Simulation summary

Experiment gives BiNbO4 (P-1) an optical gap of 3.36 eV (at an unstated temperature, by diffuse reflectance, on a polycrystal). Within PBEsol, orthorhombic bismuth niobate is found to have a theoretical smallest direct gap of 3.053 eV.